First-principles data

Calculations on CaLi4P2 [R-3m] with DFT-HSE06 yield a calculated smallest direct gap of 2.815 eV and a hole mass (harmonic mean over directions) of 0.412 m_e.
Calculations on Mg4PtCu3 [P4/mmm] with LAK yield a density of states within about 0.2 eV of the Fermi level of 0.289 states/eV per atom.
With PET-OMat-S (machine-learned potential), we obtain for FeIn2S4 [I-4] a bulk modulus of 33 GPa.
With MACE-MPA-0 (machine-learned potential), we obtain for BaTiH4 [R-3m] a formation energy of -0.28 eV/atom.
Calculations on LaCu2Si [Cmcm] with PET-OMAD-S (machine-learned potential) (remark: without LO-TO splitting) yield a highest zone-center phonon of 346 cm-1.
Calculations on Cd7Se6Te [R3m] with DFT-HSE06 yield a calculated smallest direct gap of 0.842 eV.
With PET-MAD-S 1.6 (machine-learned potential), we obtain for AgCu2Cl4 [P-42m] a lowest optical phonon at the zone centre (negative if imaginary) of 31.92 cm⁻¹.
With DFT-HSE06, we obtain for RbKSrCr2O8 [R3m] ((0001) plane strained biaxially by +4.5%) a strain normal to the (0001) plane of -2.538 %.
With DFT-PBEsol, we obtain for CoFe2 [Cmcm] (remark: doubtful) a density of states within about 0.2 eV of the Fermi level of 1.252 states/eV per atom, a spin polarisation near the Fermi level of -2.90 %, a shear modulus (Hill average) of 156.3 GPa, a Young's modulus (Hill average) of 396.5 GPa, a largest spin moment on one atom of 1.638 μB and a Poisson's ratio (Hill average) of 0.268.
Calculations on Ag8Bi2Sb [C2/m] with DFT-r2SCAN yield a formation energy of 0.15 eV/atom.
In the lab, MgNb2O6 (Pbcn) shows a volume of 11.31 Å³/atom (diffraction). With DFT-HSE06, we obtain for magnesium niobate [P-31m] a volume of 11.6 Å³/atom.
Calculations on GaAl3P3Sb [R3m] with DFT-HSE06 yield a lattice constant a of 7.984 Å, a lattice constant c of 9.768 Å, a density of 3.375 g/cm³ and a mean distance to the nearest neighbour of 2.422 Å.
Calculations on CaIn2Te4 [I422] ((001) plane strained biaxially by -4.5%) with DFT (LDA) yield a hole mass (harmonic mean over directions) of 0.381 m_e.
Calculations on KScNb2O6 [I-42m] with MACE-MPA-0 (machine-learned potential) yield a volume of 12.5 Å³/atom.
Calculations on In2Ga3P4Sb [R3m] with DFT-PBEsol yield a volume of 23.9 Å³/atom.
Calculations on MgYAu2 [Amm2] with DFT-PBEsol (remark: without LO-TO splitting) yield a highest zone-center phonon of 198 cm-1.